Computed values

We ran r2SCAN+U+rVV10 on CsTiCl4 (Amm2) and found that its volume per atom is 31.0 Å³ per atom.

We ran DFT-r2SCAN on TcLi2O3 (R-3c) and found that its volume per atom is 8.7 Å³ per atom.

When RuTa (P4/mmm) is measured, the volume is 15.79 Å³/atom (diffraction). When RuTa (P2/m) is calculated with DFT-PBE, the volume per atom is 16.0 Å³ per atom.

We ran DFT-PBE on Pd2ErSi (Pnma) and found that its volume per atom is 17.5 Å³ per atom.